According to r2SCAN, Mg3ZnO4 in P4/mmm has an average volume per atom of 9.4 Å^3/atom. At the PBE level, Ti3P2S3 in P-62m, No. 189 (-1% isotropic strain within the (0001) plane) shows a strain along the (0001) plane normal of 0.611 %. According to LDA, Ge2Sc2STe4 in Cm, No. 8 has an average volume per atom of 26.3 Å^3/atom. At the r2SCAN level, PbSnO3 in P4mm, No. 99 shows a calculated minimum direct band gap of 2.875 eV. Experimentally, PbSnO3 (Fd-3m) has a band gap of 2.8 eV (powder, UV-vis diffuse reflectance). According to PBEsol, Zn2SnHfO6 in R3, No. 146 (remark: doubtful) has a directionally averaged hole effective mass (harmonic mean) of 3.944 m_e. At the PET-OMAD-S (machine-learned potential) level, Cd2TiSnO6 in R3, No. 146 (+1% isotropic strain within the (0001) plane) shows an average volume per atom of 12.5 Å^3/atom. According to PBEsol, BaNdV2O5 in P4/mmm, No. 123 has a lattice constant a of 3.868 angstrom, a length of lattice vector c of 7.319 angstrom, a theoretical density of 7.027 g/cm3 and an average nearest-neighbor distance of 2.092 angstrom. At the r2SCAN+rVV10 level, Mo2Co in Fm-3m, No. 225 (pressurized to 6 GPa) shows a calculated energy gap of 0.00 eV. At the PBEsol level, Sr3Ru2SnO9 in Cmmm, No. 65 ((001) plane strained biaxially by +1.5%, remaining dimensions unchanged) shows a total magnetic moment per atom of 0.27 Bohr magnetons per atom. According to GW (G0W0 from LDA), SrTiO3 in P4mm, No. 99 has a calculated energy gap of 3.45 eV. Experiment gives SrTiO3 (cubic perovskite) a band gap of 3.25 eV (indirect). According to PBE, PdSnSb2 in R3m, No. 160 (shear strain of +1.5% between the [11-20] and [1-100] directions) has an average DOS within approximately ±0.2 eV of the Fermi level of 0.403 states/eV per atom, a mean Fermi velocity ⟨vF⟩ of 7.063 10⁵ m/s, a strain energy Es of 0.217 meV per atom and a shear component of the stress tensor of 0.149 GPa. At the PBE level, In3AlO6 in R3, No. 146 (+1.2% isotropic strain within the (0001) plane) shows a strain along the (0001) plane normal of -1.000 %. According to PBEsol, WMoO6 in Pmm2, No. 25 (under uniaxial strain of +1.5% in the [100] direction) has a calculated minimum direct band gap of 0.708 eV. At the PBEsol level, Cu3Ga in Pmmm, No. 47 shows an average DOS within approximately ±0.2 eV of the Fermi level of 0.300 states/eV per atom and a mean Fermi velocity ⟨vF⟩ of 9.930 10⁵ m/s. According to rev-vdW-DF2, SnPbO2 in Cmc21, No. 36 has a lattice constant a of 4.794 angstrom, a b-axis lattice constant of 5.141 angstrom, a length of lattice vector c of 11.84 angstrom, a theoretical density of 8.150 g/cm3, an average nearest-neighbor distance of 2.174 angstrom and a distance from lead to the closest atom in its first coordination shell of 2.301 angstrom. According to optB88-vdW, CsAlSeTe in Fmmm, No. 69 (under uniaxial strain of +3% in the [010] direction, other dimensions fixed) (remark: doubtful) has a directionally averaged hole effective mass (harmonic mean) of 0.624 m_e. According to PBEsol, In5GaBi6 in P-4m2, No. 115 has a lattice constant a of 4.873 angstrom, a length of lattice vector c of 14.46 angstrom, a theoretical density of 9.174 g/cm3 and an average nearest-neighbor distance of 3.090 angstrom. At the PBEsol level, PdPb2 in I4/mcm, No. 140 (under uniaxial strain of +3% in the [001] direction) shows a calculated energy gap of 0.00 eV. In experiments on unstrained PdPb2 (I4/mcm), the band gap is 0 eV (a metal, no gap). At the SevenNet-0 (machine-learned potential) level, LaNiZnSi in Cmmm, No. 65 shows an average volume per atom of 19.2 Å^3/atom. According to revPBE, RuNbO4 in Cmmm, No. 65 has a density of states at the Fermi energy of 0.654 states/eV per atom, a DOS spin polarization near EF of -20.60 % and a maximum site-projected spin moment of 0.244 μ_B. According to PBE, Mg2NiAgSb2 in I-4c2, No. 120 has a lattice constant a of 8.919 angstrom and a length of lattice vector c of 12.45 angstrom. At the PBE+D3 level, nitratine (NaNO3) (-1.2% isotropic strain within the (0001) plane) shows an average volume per atom of 12.5 Å^3/atom. Measurements on unstrained NaNO3 (R-3c) find a volume of 12.28 Å³/atom (diffraction). At the SevenNet-0 (machine-learned potential) level, NbRu in P4/mmm shows an average volume per atom of 16.2 Å^3/atom. When it is measured, the volume is 15.88 Å³/atom (diffraction). At the PBE level, LaTaO4 in Pmn21, No. 31 shows a calculated minimum direct band gap of 4.188 eV. At the PBE level, GePbCSn in P-4m2, No. 115 shows an average DOS within approximately ±0.2 eV of the Fermi level of 0.220 states/eV per atom. At the PBE+D3(BJ) level, As4S3Se3 in Cm, No. 8 (-0.75% isotropic strain within the (100) plane) shows a calculated minimum direct band gap of 0.801 eV. According to PET-OMAD-S (machine-learned potential), Ge9Si in I-4m2, No. 119 has a B0 of 67 GPa. At the PBE level, PdHgO2 in P21/c, No. 14 shows a calculated minimum direct band gap of 1.093 eV. According to PBEsol, Sc2YN3 in P-3m1, No. 164 (in the Sc2InN3 lattice) has an average nearest-neighbor distance of 2.248 angstrom and a mean bond length between the Y site and its 6 nearest neighbours of 2.330 angstrom. At the PBEsol level, cubic BaTiO3 in Pm-3m, No. 221 shows a calculated energy gap of 1.82 eV. As measured, it has a band gap of 3.41 eV (thermal gap from high-temperature equilibrium conductivity (above 600 C), conductivity minimum vs PO2). At the SevenNet-0 (machine-learned potential) level, YPb2TaO6 in P4/mmm, No. 123 (remark: without LO-TO splitting) shows an ω_max(Γ) of 788 cm⁻¹. At the PET-OMAD-S (machine-learned potential) level, HgCdS2 in P4/mmm, No. 123 shows an average volume per atom of 20.0 Å^3/atom.